Computed values

[HLE17] tetragonal Bi2KMg4Sb (space group P4/mmm, no. 123): hole mass (harmonic mean over directions) = 0.465 m_e
[PBEsol] monoclinic ordered ScTa0.5Nb0.5O4 (space group P2, no. 3): shear modulus (Hill average) = 69.99 GPa, Young's modulus (Hill average) = 185.8 GPa, Poisson's ratio (Hill average) = 0.328, longitudinal speed of sound in a polycrystal = 6.798 km/s, transverse speed of sound in a polycrystal = 3.443 km/s
[PBEsol] rhombohedral ordered Ta0.8Nb0.2 (space group R-3m, no. 166): density of states within about 0.2 eV of the Fermi level = 1.296 states/eV per atom, shear modulus (Hill average) = 65.21 GPa, Young's modulus (Hill average) = 176.7 GPa, elastic constant C11 = 289.6 GPa, elastic constant C12 = 160.8 GPa, elastic constant C13 = 158.5 GPa
[r2SCAN] trigonal Al6As5Sb (space group P3m1, no. 156), under biaxial strain of +3% in the (0001) plane, other dimensions fixed: energy relative to the unstrained cell = 22.26 meV/atom, mean in-plane stress, positive in tension = 4.665 GPa
[rVV10] trigonal HfMo3S7Te (space group P3m1, no. 156): formation energy = -0.93 eV per atom
[HSE06] monoclinic BeCd4S6Zn (space group Cm, no. 8): calculated band gap = 2.79 eV
[r2SCAN] trigonal As2Cu2PbSr (space group P-3m1, no. 164): lowest optical phonon at the zone centre (negative if imaginary) = 45.20 cm⁻¹
[PET-OMAD-S (machine-learned potential)] CdO (space group P63/m): volume = 19.5 Å³ per atom; vs measured: CdO (Fm-3m): volume = 12.95 Å³/atom (diffraction)
[r2SCAN] tetragonal Ag2ScSn (space group P4/mmm, no. 123): phonon-limited resistivity at 300 K = 15.8 μΩ cm
[r2SCAN] hexagonal As2BaTi (space group P63/mmc, no. 194), under biaxial strain of +3.6% in the (0001) plane: lattice constant a = 4.107 Å, lattice constant c = 14.09 Å, density = 5.409 g/cm³, mean distance to the nearest neighbour = 2.840 Å, shortest distance from As to its first shell of neighbours = 2.703 Å, longest distance from As to its first shell of neighbours = 2.703 Å
[OFR2] monoclinic ordered ScAgAl0.5In0.5 (space group Pm, no. 6) (remark: doubtful: it includes the strain energy of another functional's geometry): energy of mixing from ScAgIn and ScAgAl in the P-6m2 structure = 11.88 meV/atom
[PBEsol] LiZn2AlS4 (space group I-42m): bulk modulus = 63 GPa
[HISS] Ba2ZnCdSn2 (space group C2/m): volume = 33.1 Å³ per atom
[SevenNet-0 (machine-learned potential)] orthorhombic Cd5MgS4Se2 (space group Pmm2, no. 25): volume = 26.9 Å³ per atom
[vdW-DF-cx] monoclinic ordered In0.625Al0.375As (space group Cm, no. 8): calculated band gap = 0.42 eV
[PBEsol] MoW2N6 (space group C222), at 0.5 GPa (remark: doubtful): static dielectric constant = 29.2